DFT results

| crystal | space group | system | theory | remark | net magnetic moment [μB per atom] | lab value |
|---|---|---|---|---|---|---|
| Mn4Pd8MgInBi2 | C2/m | - | PBEsol | - | 1.09 | - |
| CoNiPtRu3 | P4mm | with the lattice vectors of Fe3CoPtNi | WC | - | 0.22 | - |
| CoGa2SSe3 | P1 | - | mBJ | not the ground state | 0.43 | - |
| CrFrS2 | R-3m | ferromagnetic alignment | TASK | - | 0.75 | - |
| CuFe2Ni3 | P4/mmm | +0.75% (110) biaxial strain | PBEsol | - | 1.10 | - |
| MgRuO4 | I41/a | - | MS1 | - | 0.32 | - |
| TiZrVS6 | P3m1 | - | rev-vdW-DF2 | - | 0.11 | - |
| Mn2Ni2PdPt | P4/mmm | - | r2SCAN+SOC | - | 1.67 | - |
| Co7Li4O16 | P21 | - | PBEsol | doubtful: two programs disagree under PBEsol | 0.33 | - |
| F6IrNa2 | P-31m | pressure: 5 GPa | HISS | - | 0.11 | - |
| H4CrO2Cl2 | C2/m | spins parallel | r2SCAN | - | 0.44 | - |
| H8Mn3P2O12 | P21/c | - | PBEsol+U | not the ground state | 0.60 | - |
| MoS4Se2Sn2 | C2/m | -2% (001) biaxial strain | rev-vdW-DF2 | - | 0.10 | - |
| FeIr4Al3 | P4/mmm | - | HSE06 | - | 0.63 | - |
| Co2FePt5 | Cmmm | - | PBEsol | - | 1.03 | - |
| CeCu2Ge2La | P-6m2 | - | HSE06 | - | 0.17 | - |
| O9Pb3RuTiZr | Amm2 | -1.2% (100) biaxial strain | r2SCAN | - | 0.13 | - |
| B2 SbU | - | - | PBEsol+SOC | - | 1.27 | - |
| Ni2Pd5 | C2/m | - | r2SCAN | - | 0.52 | - |
| Mg8RhU2 | P4/mmm | - | PBEsol+SOC | - | 0.52 | - |
| MnNi6Hg | P4/mmm | - | PBEsol | - | 0.70 | - |
| CoGeMn2 | F-43m | pressure: 12 GPa | PBEsol | - | 0.75 | CoGeMn2 (F-43m) at ambient pressure: saturation moment per atom 0.7475 μB (polycrystal, 5 K, SQUID) |
| CdMn3Se2Te2 | R3m | pressure: 1 GPa | HISS | not the ground state | 1.88 | - |
| rutile O2V | P42/mnm | uniaxial strain ∥ [110]: -2.4% | HSE06 | - | 0.33 | - |